Simulation summary

ordered Hf₀.₅Ti₀.₅WO₄ (Pmmm) was studied in DFT (PBE), where its D(E) averaged from about 0.4 eV below to about 0.4 eV above EF equals 0.598 states/eV per atom.

Within MACE-MPA-0 (machine-learned potential), sibirskite (CaHBO₃) (-2% biaxial strain in the (001) plane) is found to have a strain energy of 3.388 meV/atom and a ⟨σ∥⟩ (tension positive) of -2.520 GPa.

Within DFT (PBE), cubic PbHfO3 (Pm-3m) (at 12 GPa) is found to have a V/N of 13 Å³/atom. When PbHfO3 (Pbam) at ambient pressure is measured, the volume is 14.10 Å³/atom (100 K, diffraction).

BaSrO2 (P4/mmm) (at 3 GPa) was studied in DFT (PBE), where its V/N equals 20 Å³/atom.

Hg1 Ti3 (Pm-3m) was studied in DFT (LDA), where its frequency of the lowest Γ-point optical mode (negative values denote imaginary frequencies) equals 146.2 cm-1.

Within DFT (PBE), spinel trigermanium tetranitride is found to have a V/N of 10 Å³/atom.

Within hybrid DFT (HSE06), a 2D slab of ordered AlTe₀.₂₅Se₀.₅S₀.₂₅ (remark: doubtful) is found to have an ionization potential (IP) of 6.0 eV.

Within PET-OMat-S (machine-learned potential), VMoS3Se (P3m1) (remark: doubtful: it includes the strain energy of another functional's geometry) is found to have an E_f of -0.8 eV per atom.

Within r2SCAN+D3(BJ), stannic sulfide (Pa-3) (remark: doubtful: it includes the strain energy of another functional's geometry) is found to have an energy per atom referenced to the Fd-3m structure of 237.8 meV/atom.

magnesium tin nitride (R3m) was studied in DFT (LDA), where its C44 equals 45.88 GPa.

ordered Ga₁.₅Al₀.₅AsBi (Pm) (+2% biaxial strain in the (001) plane) was studied in DFT (r2SCAN), where its D(E) averaged from about 0.2 eV below to about 0.2 eV above EF equals 0.059 states/eV per atom.

Within DFT (PBEsol), Mo1 N2 Zr1 (P-6m2) (+1% biaxial strain in the (0001) plane, other dimensions held) is found to have an average nearest-neighbor distance of 2.113 Å, a shortest N–neighbor distance in the first coordination shell of 2.113 Å and a longest N bond length in the first coordination shell of 2.210 Å.

Ag2AlGaS4 (I-4) was studied in DFT (PBE), where its bulk modulus equals 62 GPa.

Li7NbAs4 (C2/c) was studied in PET-OMat-S+D3(BJ) (machine-learned potential), where its frequency of the lowest Γ-point optical mode (negative values denote imaginary frequencies) equals 67.15 cm-1.

Hf1 O8 Si2 Sn1 (I-4m2) (+1% biaxial strain in the (110) plane) was studied in MACE-MPA-0 (machine-learned potential), where its strain energy equals 2.114 meV/atom and its ⟨σ∥⟩ (tension positive) equals 3.064 GPa.

Within optB88-vdW, zirconium(IV) oxide (C2/m) is found to have an E_f of -3.8 eV per atom. Experiment gives ZrO2 (α, monoclinic, P21/c) a formation enthalpy of -263.04 kcal/mol (single crystal, 298.15 K).

Within PET-MAD-S 1.6 (machine-learned potential), TaP (P-6m2) (on the lattice of MoP) is found to have a frequency of the lowest Γ-point optical mode (negative values denote imaginary frequencies) of 409.6 cm-1.

Within PBE+rVV10L, ordered SnS₀.₅Se₁.₅ (P-3m1) (P-3m1 order with 12% unlike pairs) (remark: doubtful: it includes the strain energy of another functional's geometry) is found to have an E_f of -0.4 eV per atom.

Within MACE-MPA-0 (machine-learned potential), B2 RuAl (Pm-3m) (+1% biaxial strain in the (001) plane) is found to have a V/N of 14 Å³/atom. Experiment gives unstrained RuAl (Pm-3m) a volume of 13.39 Å³/atom (diffraction).

MgZnO2 (P3m1) (-2% uniaxial strain along [0001]) was studied in DFT (PBE) (remark: without LO-TO splitting), where its highest optical phonon frequency at Γ equals 518 cm-1.

Within MACE-MPA-0 (machine-learned potential), ordered Ge₀.₁₂₅Si₀.₈₇₅C (R3m) is found to have an E_f of -0.2 eV per atom.

Within DFT (PBEsol), rutile germanium(IV) oxide (P4₂/mnm) is found to have a hole effective mass (harmonic mean over directions) of 1.319 m₀.

Pd1 Pt1 V6 (P4/mmm) was studied in MACE-MPA-0 (machine-learned potential), where its bulk modulus equals 201 GPa.

Cl1 Cu3 S3 Te1 (R3m) (+1% biaxial strain in the (11-20) plane, other dimensions held) was studied in DFT (PBE), where its average nearest-neighbor distance equals 2.340 Å, its shortest Cu–neighbor distance in the first coordination shell equals 2.297 Å and its longest Cu bond length in the first coordination shell equals 2.481 Å.

Within DFT (PBE), ScBr2 (Fm-3m) is found to have an E_f of -1.3 eV per atom.

Within PW91, Cr1 Ge1 Nb1 (P3m1) is found to have a D(E) averaged from about 0.2 eV below to about 0.2 eV above EF of 0.748 states/eV per atom and a mean carrier speed at the Fermi energy of 3.198 10⁵ m/s.

Within DFT (PBEsol), ordered LiCd₀.₅Zn₀.₅P (R3m) is found to have a V/N of 17 Å³/atom.

Within rSCAN, B20 PtAl (P2₁3) (at 12 GPa) is found to have a V/N of 14 Å³/atom.

Within DFT (PBEsol), rock-salt InAs (Fm-3m) is found to have a bulk modulus of 73 GPa. Measurements on it find a bulk modulus of 40.6 GPa (6-coordinate, high-pressure phase).

Nb2 S5 (P2/m) (at 7.5 GPa) was studied in DFT (PBEsol), where its mass per unit volume equals 3.837 g/cm3, its average nearest-neighbor distance equals 2.233 Å and its shortest distance between niobium and a neighbouring atom equals 2.280 Å.

Ga3PAsSb (Imm2) (+0.5% biaxial strain in the (001) plane) was studied in DFT (PBEsol), where its V/N equals 24 Å³/atom.

Al4 Co1 Ni2 Ru1 (R-3m) (+1.6% biaxial strain in the (0001) plane) was studied in DFT (LDA), where its magnetic moment per atom equals 0.0 μB per atom.